Calculated properties

Q: What does r2SCAN give for F (No. 166) (P = 1 GPa) (remark: doubtful: the result may owe much to the strain of another method's geometry)?
A: The calculated smallest direct gap is 3.273 eV.

Task: estimate the MS1 result for Ag3AuS2 (R-3m).
Answer: calculated smallest direct gap 1.896 eV

Q: What does HSE06 give for GaGeP (P3m1)?
A: The calculated smallest direct gap is 1.507 eV.

Q: What does r2SCAN give for Ge1 P1 Rb1 (No. 160)?
A: The calculated smallest direct gap is 1.084 eV.

Task: estimate the HSE06 result for Al1 O4 Ta1 (No. 109).
Answer: calculated smallest direct gap 4.279 eV

In the lab, MgSiO3 (enstatite, Pbca) at ambient pressure shows a band gap of 8.8 eV (300 K, normal-incidence specular reflectance).
Q: What does rMS-RPBEl give for LiNbO3-type MgSiO3 (P = 6 GPa)?
A: The calculated smallest direct gap is 6.155 eV.

Task: estimate the HSE06 result for Ba2MgB2O6 (C2/m) (on the lattice of Sr2MgB2O6).
Answer: calculated smallest direct gap 7.177 eV

Task: estimate the M08-HX result for otavite (CdCO3) (R-3c) (at 6 GPa).
Answer: calculated smallest direct gap 9.077 eV

Task: estimate the HSE06 result for Ru1 Se1 Te1 (No. 31).
Answer: calculated smallest direct gap 1.654 eV

Q: What does PBEsol give for Au1 Ba2 I1 O2 (No. 166)?
A: The calculated smallest direct gap is 2.142 eV.

Q: What does HSE06 give for Co2 Ni1 P6 Si3 (No. 5) (ε_biax = +2.4% in the (010) plane) (remark: doubtful)?
A: The calculated smallest direct gap is 0.477 eV.

Q: What does PBE0 give for Ba1 Bi1 Cd1 K2 Sb1 (No. 24)?
A: The calculated smallest direct gap is 1.351 eV.

In experiments on Ag2ZnSiS4 (Pc), the optical gap is 3.28 eV.
Task: estimate the HSE06 result for kesterite Ag2ZnSiS4.
Answer: calculated smallest direct gap 2.957 eV and hole mass (harmonic mean over directions) 0.920 m_e

Measurements on B1 N1 (hexagonal (h-B1 N1), P63/mmc) find a smallest direct gap of 6.45 eV (film, doped, 300 K, photocurrent excitation spectroscopy).
Q: What does HSE12 give for B1 N1 (No. 187) (P = 3 GPa)?
A: The calculated smallest direct gap is 6.192 eV.

Task: estimate the HSE06 result for CdBe4SSe4 (I-4m2).
Answer: calculated smallest direct gap 3.220 eV

Q: What does HISS give for Ga1 O4 Sc1 Zn1 (No. 160) (ε_biax = -0.75% in the (0001) plane)?
A: The calculated smallest direct gap is 5.141 eV.